Calculated properties

vdW-DF3-opt2 run on Ti2ZrS5Se (space group #156) finished: formation energy from the elements = -1.5 eV atom⁻¹
hybrid DFT (HSE06) run on Sn2Pd (space group #225) finished: formation energy from the elements = -0.4 eV atom⁻¹ [lab value: Sn2Pd (I41/acd): formation enthalpy -150 kJ/mol (at 300 K, by direct drop calorimetry)]